First-principles data

| compound | space group | system | expt. | method | remark | result |
|---|---|---|---|---|---|---|
| KAuPSe3 | C2/m | +2.4% uniaxial strain along [100] | unstrained KAuPSe3 (C2/m): band gap 1.93 eV (powder, 295 K, diffuse reflectance absorption edge) | DFT-HSE06 | - | calculated lowest direct bandgap 2.047 eV; energy difference ΔE with respect to the unstrained lattice 0.622 meV/atom; uniaxial stress (+ tensile, − compressive) 0.321 GPa |
| HgMg2S2Se | R3m | - | - | PET-OMAD-S+D3(BJ) (machine-learned potential) | - | volume per atom 23.8 Å3/atom |
| SiSn | I-4 | - | - | MS2 | - | volume per atom 26.6 Å3/atom |
| bcc Cu | - | - | Cu (Fm-3m): volume 11.81 Å³/atom (diffraction) | DFT-HSE06 | - | volume per atom 12.0 Å3/atom |
| Ga<sub>2</sub>NP | Pmn2<sub>1</sub> | - | - | DFT-r2SCAN | - | Hill shear modulus 72.33 GPa; aggregate Young's modulus Y (VRH) 180.9 GPa; Poisson's ratio ν<sub>H</sub> in the Hill approximation 0.251; empirically predicted hardness H<sub>V</sub> 10.92 GPa; longitudinal wave velocity of the polycrystalline aggregate 6.616 km/s; transverse elastic wave velocity in the polycrystal 3.816 km/s |
| AgCuAu<sub>3</sub>Sn<sub>3</sub> | P3m1 | biaxial ε<sub>∥</sub> = +1.5%, (10-10) plane | - | DFT-PBEsol | doubtful | energy difference ΔE with respect to the unstrained lattice 1.755 meV/atom |
| Zr<sub>2</sub>NiGa<sub>3</sub> | R-3m | - | - | DFT-r2SCAN | - | average DOS within approximately ±0.2 eV of the Fermi level 0.800 states/eV per atom |
| ZrS<sub>3</sub> | Cmcm | +1% uniaxial deformation along [001] | unstrained ZrS3 (P21/m): hole mass 0.49 m_e (along a, nano-ARPES) | DFT (LDA) | - | hole effective mass m<sub>h</sub>* harmonically averaged over directions 1.271 m₀ |
| CsTlF<sub>2</sub> | Amm2 | - | - | DFT-r2SCAN | - | formation enthalpy -2.34 eV atom⁻¹ |
| BaAg<sub>2</sub>GeS<sub>3</sub>Se | P2<sub>1</sub> | biaxial ε<sub>∥</sub> = -3%, (100) plane | - | PET-OMat-S (machine-learned potential) | - | volume per atom 25.2 Å3/atom |
| AuCu3-type UTl<sub>3</sub> | - | - | ordered moment 1.6 μB (AuCu3 type, for U, neutron diffraction or Mössbauer) | r2SCAN-L | - | average DOS within approximately ±0.4 eV of the Fermi level 0.679 states/eV per atom; maximum spin magnetic moment on a single atom 2.640 μ_B |
| LuIrAl | P-62m | - | - | DFT-HSE06 | - | average DOS within approximately ±0.2 eV of the Fermi level 0.478 states/eV per atom |
| Nb<sub>6</sub>Cr | C2/m | (010) in-plane biaxial strain of +3%, no out-of-plane cell relaxation | - | DFT-r2SCAN | - | average DOS within approximately ±0.2 eV of the Fermi level 1.288 states/eV per atom; energy difference ΔE with respect to the unstrained lattice 33.57 meV/atom; average in-plane normal stress (+ tensile, − compressive) 10.28 GPa |
| Mo3Pt5 | Cmmm | - | - | SevenNet-0 (machine-learned potential) | - | B<sub>0</sub> 262 GPa |
| IrCoAl2 | P4/mmm | +3% biaxial strain in the (001) plane | - | MS1 | - | average DOS within approximately ±0.2 eV of the Fermi level 0.242 states/eV per atom; average electron speed at the Fermi level 5.573 10⁵ m/s; spin polarisation near the Fermi level 26.84 %; maximum spin magnetic moment on a single atom 0.656 μ_B; energy difference ΔE with respect to the unstrained lattice 27.59 meV/atom; average in-plane normal stress (+ tensile, − compressive) 11.30 GPa |
| ScP | Pm-3m | - | ScP (Fm-3m): volume 18.74 Å³/atom (diffraction) | rSCAN | - | volume per atom 17.5 Å3/atom |
| Ni<sub>3</sub>AlZn<sub>2</sub>Ga | C2/m | biaxial ε<sub>∥</sub> = -1.6%, (010) plane | - | PET-OMAD-S (machine-learned potential) | - | volume per atom 12.7 Å3/atom |
| C<sub>2</sub>H<sub>8</sub>ZnN<sub>2</sub>O<sub>4</sub>Te<sub>2</sub> | P2<sub>1</sub>/c | external pressure of 8 GPa | - | r2SCAN+rVV10 | - | lattice parameter a 7.201 angstrom; unit-cell parameter b 9.417 angstrom; lattice constant c 6.039 angstrom; D<sub>calc</sub> 3.715 g/cm3; mean distance to the closest neighbouring atom 1.175 angstrom |
| Rb<sub>2</sub>Ga<sub>2</sub>PbSn | P4mm | - | - | MACE-MPA-0 (machine-learned potential) | - | B<sub>0</sub> 14 GPa |
| Nb<sub>2</sub>Pd<sub>3</sub>Pt<sub>3</sub> | Pmmm | - | - | DFT-r2SCAN | - | average DOS within approximately ±0.2 eV of the Fermi level 0.438 states/eV per atom |
| Bi<sub>2</sub>WO<sub>6</sub> | Aea2 | (100) in-plane biaxial strain of +2%, no out-of-plane cell relaxation | - | DFT-HSE06 | - | calculated bandgap energy 3.79 eV |
| Rh<sub>5</sub>Cu<sub>3</sub> | Cmmm | - | - | DFT-r2SCAN | - | volume per atom 13.1 Å3/atom |
| Ga<sub>2</sub>AsPO<sub>6</sub> | R3m | - | - | MACE-MPA-0+D3(BJ) (machine-learned potential) | - | lowest zone-center optical phonon frequency (negative if imaginary) 42.35 cm-1 |
| Cd3PbSe4 | Pm-3m | - | - | DFT-PBEsol | - | B<sub>0</sub> 65 GPa |
| Co<sub>2</sub>PdCu<sub>2</sub> | C2/m | - | - | PET-OMat-S (machine-learned potential) | - | formation enthalpy 0.07 eV atom⁻¹ |
| C<sub>18</sub>H<sub>10</sub>Cl<sub>2</sub>N<sub>2</sub>O<sub>4</sub> | P2<sub>1</sub>/c | - | - | PET-OMAD-S+D3(BJ) (machine-learned potential) | without LO-TO splitting | highest optical phonon frequency at Γ 3122 cm-1 |
| Cs<sub>2</sub>BaPb<sub>2</sub>Te<sub>4</sub> | C2/m | +2.4% shear, axes [001] and [010] | - | GW (G0W0 from HSE06) | - | calculated lowest direct bandgap 1.703 eV |
| LiCuSe | P6<sub>3</sub>/mmc | - | - | DFT (LDA) | doubtful: it relaxed to a cell whose proportions differ from the given one's by over 8% | elastic tensor component C<sub>44</sub> 14.82 GPa; Poisson's ratio ν<sub>H</sub> in the Hill approximation 0.355; longitudinal wave velocity of the polycrystalline aggregate 3.983 km/s; transverse elastic wave velocity in the polycrystal 1.890 km/s; Debye temperature Θ<sub>D</sub> from the average sound velocity 254.2 K |
| beta-Ga<sub>2</sub>O<sub>3</sub> | C2/m | - | formation enthalpy -260.3 kcal/mol, or -2.258 eV/atom (β, 298 K) | DFT (LDA) | - | formation enthalpy -2.13 eV atom⁻¹ |
| CH4N2Se | P4/nmm | - | - | HSE06+D3(BJ) | - | calculated lowest direct bandgap 4.778 eV |
| Sr2Au6In | Fm-3m | - | - | vdW-DF-cx | doubtful: it includes the strain energy of another functional's geometry | formation enthalpy -0.49 eV atom⁻¹ |
| TiPtNi2Al4 | R3m | - | - | EAM (force field) | - | elastic tensor component C<sub>11</sub> 94.09 GPa; elastic tensor component C<sub>12</sub> 73.95 GPa; elastic tensor component C<sub>13</sub> 47.73 GPa; elastic tensor component C<sub>33</sub> 138.0 GPa; elastic tensor component C<sub>44</sub> -10.36 GPa |